DFT results

Calculations on the Au_Pt defect in tetragonal SrPtGa3 (#107) (substitution level 1/5) with SG4 (remark: doubtful: it includes the strain energy of another functional's geometry) yield a substitution energy of 0.61 eV. Calculations on the (10-10) surface of TiRhAs (P-62m) (5.6 Å film) with DFT-HSE06 yield a theoretical band gap of 0.00 eV. With DFT-HSE06, we obtain for Ba3SrCu2Si4O14 (Cm) a transverse speed of sound in a polycrystal of 3.148 km/s and an elastic Debye temperature of 424.7 K. Calculations on the neutral V_Ge defect (site 2 of 8) in monoclinic TaW2MoGe8 (#6) (24-atom supercell) with AM05 yield a density of states within about 0.4 eV of the Fermi level of 0.391 states/eV per atom. With DFT-HSE06, we obtain for wurtzite-kesterite copper zinc silicon sulfide a theoretical widest gap near the Fermi level of 3.050 eV and a theoretical gap between filled and empty levels of 3.050 eV. Measurements on Cu2ZnSiS4 (α) find a band gap of 3.0 eV (approximate value). Calculations on tetragonal TaWSi4 (#123) with WC yield a theoretical band gap of 0.00 eV. With DFT-HSE06, we obtain for the neutral V_Sn defect (site 2 of 2) in orthorhombic stannic oxide (SnO2) (#62) (48-atom supercell) a theoretical gap between filled and empty levels of 1.250 eV, a net spin moment of the cell of 4 μB and a largest spin moment on one atom of 0.758 μB. With DFT-PBEsol, we obtain for the neutral V_Pd defect (next to 8 Au, 2 Mg and 2 Pd) in monoclinic Mg2Pd5Au5 (#12) (36-atom supercell) a density of states within about 0.4 eV of the Fermi level of 0.404 states/eV per atom. With DFT-PBEsol, we obtain for tetragonal SrCa2Au3(110) surface (#123) (10.3 Å thin film) a density of states within about 0.2 eV of the Fermi level of 0.729 states/eV per atom. Calculations on cubic MgMnCr4Se8 (#216) with MS1 yield a largest spin moment on one atom of 4.371 μB. Calculations on La3Co2Ni4 (C2/m) with r2SCAN+rVV10+SOC yield a density of states within about 0.4 eV of the Fermi level of 0.818 states/eV per atom. Calculations on the (001) surface of Mg5TiIr6 (Immm) (19.5 Å film) with DFT-HSE06 (remark: doubtful: it includes the strain energy of another functional's geometry) yield a surface energy of 1.85 J/m². With vdW-DF2, we obtain for O substituting for F (site 1 of 3) in CuZnF5 (C2/c) (1 in 20) (remark: not the ground state) a net spin moment of the cell of 4.945 μB and a largest spin moment on one atom of 0.982 μB. With DFT (LDA), we obtain for rhombohedral ordered PbS0.5Te0.5 (#160) a volume of 29.3 Å³ per atom. Calculations on Ga3Al2P4Sb (Cm) with DFT-HSE06 yield a shortest distance between two atoms of 2.361 Å. With DFT-r2SCAN, we obtain for the Pd_Rh defect in tetragonal Zr2NbRh (#123) (substitution level 1/8) a lattice constant a of 3.319 Å, a lattice constant c of 6.886 Å, a mean distance from the doped site to its 8 nearest neighbours of 2.878 Å and a change in volume per atom of 0.286 %. With DFT (LDA), we obtain for a film with its surfaces parallel to the (001) planes of NiPt (approximately 8 Å thick) a density of states within about 0.2 eV of the Fermi level of 1.847 states/eV per atom, a spin polarisation near the Fermi level of -32.33 % and a largest spin moment on one atom of 0.715 μB. Calculations on monoclinic Hf4TiSSe9 (#8) with r2SCAN+rVV10 yield a theoretical smallest direct gap of 0.417 eV. With DFT-PBEsol, we obtain for monoclinic In3GaTeSeS2 (#6) a volume of 25.0 Å³ per atom. With DFT (LDA), we obtain for monoclinic Pb6Sn2TeS3Se4 (#8) (remark: doubtful: it includes the strain energy of another functional's geometry) an energy of formation of -0.55 eV per atom. Calculations on Ni3Ge2 (R-3m) with DFT-r2SCAN yield a volume of 13.0 Å³ per atom. With DFT-r2SCAN, we obtain for the (11-20) surface of Mg2Ag3In (P-3m1) (4.7 Å film) (remark: doubtful) a density of states within about 0.2 eV of the Fermi level of 0.331 states/eV per atom. Calculations on zinc-blende CdTe (F-43m) with DFT-r2SCAN yield a lattice constant a of 6.558 Å, a density of 5.652 g/cm³, a mean distance to the nearest neighbour of 2.840 Å and a mean distance from Te to its 4 nearest neighbours of 2.840 Å. In experiments on it, a = 6.477 Å and the density is 5.86 g/cm³ (300 K). Calculations on monoclinic CsVSe2 (#15) with DFT (LDA) (remark: doubtful: it includes the strain energy of another functional's geometry) yield an energy of formation of -0.93 eV per atom.